Simulation summary

BeV2O4 in Fd-3m | PBE | net spin moment 0.0 μ_B/atom
NaO$_2$Ta in P$\bar{6}$m2, hexagonal | the learned potential PET-MAD, at its own relaxed structure and not DFT's | average atomic volume at the MLIP-relaxed geometry 10.92 Å^3/atom | ΔE$_f$ (MLIP-only relaxation) -2.471 eV per atom | energy above the hull after geometry optimization with a machine-learning force field alone 9 meV/atom
Au$_2$MgO$_4$ in P2$_1$/c, monoclinic, treated as non-magnetic | r2SCAN | calculated lowest direct bandgap 1.99 eV
CoP$_2$Pa$_2$ in P6$_3$/mmc, hexagonal | r2SCAN | average volume per atom 19 Å^3/atom
NaPdPt in Cmcm, orthorhombic | r2SCAN | enthalpy of formation -0.3 eV per atom
Ag$_2$AlGaTe$_4$ in I$\bar{4}$, tetragonal | r²SCAN+rVV10 | average volume per atom 30 Å^3/atom
copper zinc germanium selenide in I$\bar{4}$, tetragonal | HSE06 | average volume per atom 22 Å^3/atom [expt.: Cu2ZnGeSe4 (I-42m): volume = 21.73 Å³/atom (diffraction)]
FHS in I$\bar{4}$, tetragonal | r²SCAN+D4 | density ρ 1.97 g/cm³
LiIn2AlCl6 in P-3m1, no. 164 | r²SCAN+rVV10 | density ρ 3.32 g/cm³ | energy above the lowest-energy combination of other phases 20 meV/atom | atomization energy per atom 3.43 eV per atom
SbSeTh in P4/nmm, tetragonal | HSEsol | density ρ 9.26 g/cm³ | energy above the lowest-energy combination of other phases 27 meV/atom
BNbSi in Cmcm, orthorhombic | r²SCAN+rVV10 | average volume per atom 12 Å^3/atom
CuF2 in I41/amd | r²SCAN+D4 | net spin moment 0.0 μ_B/atom
Bi$_2$K$_2$Pt in Cmcm, orthorhombic | r²SCANh | calculated lowest direct bandgap 0.45 eV | density ρ 6.84 g/cm³
CrNiP$_4$ in P2$_1$2$_1$2, orthorhombic, treated as non-magnetic | r2SCAN | shear modulus G 111 GPa | Young's modulus (Y) 268 GPa
CCaN$_2$Si$_2$ in Cc, monoclinic | r2SCAN | shear modulus G 115 GPa | Young's modulus (Y) 288 GPa
Ni$_6$SiTi in P4/mmm, tetragonal | r2SCAN | energy above the lowest-energy combination of other phases 6 meV/atom | atomization energy per atom 5.10 eV per atom | DOS at the Fermi level 0.31 per eV per atom
MnNa$_3$Se$_4$ in I$\bar{4}$3m, cubic | r2SCAN | enthalpy of formation -0.9 eV per atom
F$_4$HgPd in I4/mcm, tetragonal | r²SCAN with spin-orbit coupling | r²SCAN spin-splitting energy ΔE at the VBM 0.000 meV | r2SCAN-calculated Rashba SOC parameter α of the VB edge 0.00 eV Å | conduction-band-edge spin splitting calculated with r²SCAN 0.000 meV | α$_R$ (CBM, r2SCAN) 0.00 eV Å | valley splitting at the valence band maximum (r2SCAN) 0.000 meV
Ga$_5$Li$_2$Mn$_5$ in P$\bar{3}$m1, trigonal | r2SCAN | net spin moment 0.0 μ_B/atom
Ac$_2$GeMnO$_6$ in Fm$\bar{3}$m, cubic | r²SCAN+U | enthalpy of formation -3.0 eV per atom
CuNaS$_4$Y$_2$ in Cmcm, orthorhombic | HSE06 | calculated lowest direct bandgap 2.00 eV
monoclinic niobium ditelluride | r²SCAN+rVV10 | density ρ 7.23 g/cm³ | energy above the lowest-energy combination of other phases -52 meV/atom | atomization energy per atom 4.47 eV per atom | DOS at the Fermi level 0.36 per eV per atom [expt.: density = 7.6 g/cm³]
BrCdO$_2$Tl in P2$_1$/m, monoclinic | r²SCANh | enthalpy of formation -0.8 eV per atom
K$_4$PdSn$_4$ in I$\bar{4}$, tetragonal | HSE06 | calculated lowest direct bandgap 0.79 eV